Computed values

rev-vdW-DF2 gives Cd(OCN)2 in P-3m1 a ΔEf of -0.53 eV atom⁻¹.

r2SCAN+rVV10 gives In2SeS in C2 a ΔEf of -0.65 eV atom⁻¹.

DFT-r2SCAN predicts that NaIrO3 in Pmma (treated as non-magnetic) has a ΔEf of -1.16 eV atom⁻¹.

DFT-r2SCAN gives silver aluminum oxide (AgAlO2) in Pna21 a ΔEf of -2.10 eV atom⁻¹.

DFT-r2SCAN gives Pd5H4 in I4/m a ΔEf of -0.07 eV atom⁻¹.

DFT-r2SCAN predicts that Pd2CdZn in I4/mmm has a ΔEf of -0.48 eV atom⁻¹.

DFT-r2SCAN predicts that BaCu4Ga4 in I4/m has a ΔEf of -0.21 eV atom⁻¹.

DFT-r2SCAN gives ZnAl2P4 in P21/c a ΔEf of -0.52 eV atom⁻¹.

DFT-r2SCAN gives Cs4BaI6 in I4/mmm a ΔEf of -1.82 eV atom⁻¹.

DFT-r2SCAN predicts that ZrTi2 in P6/mmm has a ΔEf of 0.03 eV atom⁻¹.

DFT-r2SCAN predicts that LiC2O2 in I4/m has a ΔEf of -1.10 eV atom⁻¹.

DFT-r2SCAN gives PaBeC in Cmcm a ΔEf of -0.37 eV atom⁻¹.

r2SCAN+rVV10 gives Bi2Te3-type diindium tritelluride a ΔEf of -0.37 eV atom⁻¹. When In2Te3 (F-43m) is measured, the formation enthalpy is -47 kcal/mol, or -0.408 eV/atom (298 K).

r2SCAN+rVV10 gives yttrium dibromide (YBr2) in I4/mmm a ΔEf of -1.81 eV atom⁻¹.

DFT-r2SCAN gives Cs2Te3 in Cmc21 a ΔEf of -0.92 eV atom⁻¹.

DFT-r2SCAN predicts that SrAgAs in P63/mmc has a ΔEf of -0.92 eV atom⁻¹.

r2SCAN+rVV10 gives NaLi2Al3F12 in C2/c a ΔEf of -3.62 eV atom⁻¹.

r2SCAN+rVV10 predicts that LiAgRa2F6 in Fm-3m has a ΔEf of -3.28 eV atom⁻¹.

r2SCAN+rVV10 gives tin diiodide (SnI2) in Pnma a ΔEf of -0.51 eV atom⁻¹. Experiment gives SnI2 (C2/m) a formation enthalpy of -143.8 kJ/mol, or -0.4968 eV/atom (298 K).

DFT-r2SCAN gives MgHfNb2N4 in P-3m1 a ΔEf of -1.49 eV atom⁻¹.

DFT-r2SCAN predicts that Ir3Be2Si in P-3m1 has a ΔEf of -0.76 eV atom⁻¹.

DFT-r2SCAN gives Tb2RuIn in Fm-3m a ΔEf of -0.41 eV atom⁻¹.

r2SCAN+U gives Pb2CoTaO6 in C2/m a ΔEf of -1.93 eV atom⁻¹.

DFT-r2SCAN gives ThPd3 in I4/mmm a ΔEf of -0.88 eV atom⁻¹. In experiments on ThPd3 (P63/mmc), the formation enthalpy is -344.4 kJ/mol (high-temperature direct synthesis calorimetry).